DFT results

r²SCANh gives ordered Ba0.25Sr0.75TiO3 (#123) an energy of formation of -3.46 eV/atom. DFT-r2SCAN gives Sr3Sc4O9 (#155) an energy of formation of -3.52 eV/atom. DFT-r2SCAN gives Hf2Pd3Hg (#99) an energy of formation of -0.69 eV/atom. DFT-r2SCAN predicts that CsAu2In2 (#12) has an energy of formation of -0.32 eV/atom. r²SCAN+U predicts that RaCaCu2O4 (#123) has an energy of formation of -1.88 eV/atom. r²SCAN+rVV10 predicts that ThTi2O6 (#12) has an energy of formation of -3.66 eV/atom. In the lab, ThTi2O6 (C2/m) shows a formation enthalpy of -3097 kJ/mol (298 K, oxide melt drop solution calorimetry). DFT-r2SCAN gives Y5Ge4 (Cmce) an energy of formation of -0.99 eV/atom. DFT-HSE06 gives Sr2Ga2O5 (#61) an energy of formation of -2.44 eV/atom. DFT-HSE06 predicts that Ca3GaN3 (#176) has an energy of formation of -0.77 eV/atom. DFT-r2SCAN gives Ag2O3 (#43) an energy of formation of -0.04 eV/atom. Experiment gives Ag2O3 (Fdd2) a formation enthalpy of 34 kJ/mol. DFT-HSE06 predicts that Lu2TiO5 (#63) has an energy of formation of -3.48 eV/atom. r²SCAN+rVV10 gives Tl2Cu2SnTe4 (#72) an energy of formation of -0.19 eV/atom. DFT-r2SCAN predicts that ordered BeSn0.5Si0.5As2 (#82) has an energy of formation of -0.26 eV/atom. DFT-r2SCAN gives Hf6ON2 (#162) an energy of formation of -1.53 eV/atom. r²SCAN+rVV10 gives BaCu4S4 (#164) an energy of formation of -0.61 eV/atom. DFT-HSE06 gives ordered ZnTe0.75Se0.25 (#215) an energy of formation of -0.67 eV/atom. DFT-r2SCAN predicts that ZrAg2 (#139) has an energy of formation of -0.04 eV/atom. HSE06+D3 gives La4Te2I3 (#164) an energy of formation of -1.62 eV/atom. DFT-HSE06 predicts that Zn2VN3 (#36) (spin polarization neglected) has an energy of formation of -0.49 eV/atom. DFT-r2SCAN predicts that CoAuO2 (#194) has an energy of formation of -0.93 eV/atom. DFT-HSE06 gives LiInF4 (Pbcn) an energy of formation of -2.80 eV/atom. DFT-r2SCAN gives Hf2Mn3Si (P63/mmc) an energy of formation of -0.41 eV/atom. DFT-HSE06 gives ordered CuInSe0.5S1.5 (#5) an energy of formation of -0.62 eV/atom. r²SCAN+rVV10 predicts that chalcopyrite CdGeP2 has an energy of formation of -0.16 eV/atom. As measured, it has a formation enthalpy of -97.2 kJ/mol.